tetragonal BaS$_{3}$ (P$\bar{4}$2$_{1}$m); PBE0; theoretical energy band gap 3.2 eV; vs experimental value: BaS3 (P-421m): band gap 2.51 eV (nanostructure, diffuse reflectance)
Cs₂Na₂OIBr (I4mm, #107); HSE06; theoretical energy band gap 2.8 eV
In2Al3P5 (I-4m2), at 1 GPa; PBE0; theoretical energy band gap 2.7 eV
orthorhombic ordered Mg$_{0.25}$Cd$_{0.75}$Se$_{0.5}$Te$_{0.5}$ (Amm2); HSE06; theoretical energy band gap 1.6 eV
triclinic CuBiW$_{2}$O$_{8}$ (P1), +0.5% (001) biaxial strain; HSE06; theoretical energy band gap 2.3 eV; vs experimental value: unstrained CuBiW2O8 (P1): band gap 1.8 eV (powder, UV-visible absorption)
antifluorite Mg$_{2}$C; PBEsol; theoretical energy band gap 0.7 eV
trigonal TiW$_{3}$S$_{5}$Te$_{3}$ (P3m1); LDA; theoretical energy band gap 0.0 eV
HfSeTe (P3m1), +3.6% uniaxial strain along [11-20]; HSE06+D3(BJ); theoretical energy band gap 0.0 eV
tetragonal HfS (I4$_{1}$md), -3% (001) biaxial strain; r2SCAN; theoretical energy band gap 0.0 eV
tetragonal Mn$_{2}$Sb (P4/nmm); HSE06 (remark: not the ground state); theoretical energy band gap 0.0 eV
cubic ordered Mg$_{0.25}$Hg$_{0.75}$S (P$\bar{4}$3m); WC; theoretical energy band gap 0.3 eV
orthorhombic MoPt$_{2}$ (Immm), +0.8% (100) biaxial strain; HISS; theoretical energy band gap 0.0 eV
trigonal NiAuPb$_{2}$ (P$\bar{3}$m1), ε$_{biax}$ = -3.6% in the (10$\bar{1}$0) plane, all other strains zero; SCAN; theoretical energy band gap 0.0 eV
tetragonal Ti$_{2}$MoSb (P4/mmm); MS-PBEl; theoretical energy band gap 0.0 eV
tetragonal PbFe$_{2}$S$_{4}$ (I4/m); TASK; theoretical energy band gap 1.4 eV
tetragonal TiMo$_{7}$ (P4/mmm), -3% (001) biaxial strain; HSE06; theoretical energy band gap 0.0 eV
tetragonal Ta$_{2}$Co (I4/mcm), -3% (001) biaxial strain; HSE06; theoretical energy band gap 0.0 eV; vs experimental value: unstrained Ta2Co (C16, I4/mcm): band gap 0 eV (a metal, no gap)
trigonal ordered Hg$_{0.25}$Mg$_{0.75}$Se$_{0.75}$Te$_{0.25}$ (P3m1); optB88-vdW+SOC; theoretical energy band gap 0.2 eV
Ru7Cu (Cmm2); optB88-vdW; theoretical energy band gap 0.0 eV
Nb2Co (I4/mcm); HSE03; theoretical energy band gap 0.0 eV
PdNi3Si4 (Amm2); HSE12s; theoretical energy band gap 0.0 eV
WGe5C6 (C222), on the lattice of WSi5C6; r2SCAN+SOC; theoretical energy band gap 0.0 eV
hexagonal Sn$_{2}$CGe (P6$_{3}$mc), -2.4% (10$\bar{1}$0) biaxial strain; PBEsol; theoretical energy band gap 0.0 eV
orthorhombic TaNb$_{2}$Cr$_{2}$Mo (Cmmm), -1.2% (010) biaxial strain; PBEsol; theoretical energy band gap 0.0 eV
Al3GaO4 (P1), +2.4% uniaxial strain along [001], other dimensions held; LDA; theoretical energy band gap 2.2 eV
HgO (P3221), +4.5% biaxial strain in the (11-20) plane; r2SCAN+rVV10; theoretical energy band gap 1.7 eV; vs experimental value: unstrained HgO (montroydite, Pnma): band gap 1.9 eV
NaCl2 (I4/mmm); RS-DDH+SOC; theoretical energy band gap 6.0 eV
Al3InSi2S2 (C2); QSGW; theoretical energy band gap 2.0 eV
orthorhombic CoNiVSi$_{3}$ (I2$_{1}$2$_{1}$2$_{1}$); MVS; theoretical energy band gap 0.2 eV
monoclinic SrZnAs (C2/m), same cell size and shape as SrZnP; HSE06; theoretical energy band gap 0.9 eV
tetragonal K$_{2}$CaMgP$_{2}$ (P$\bar{4}$m2); HSEsol; theoretical energy band gap 2.2 eV
tetragonal Co$_{3}$InAl$_{2}$ (P4/mmm); HSE06; theoretical energy band gap 0.0 eV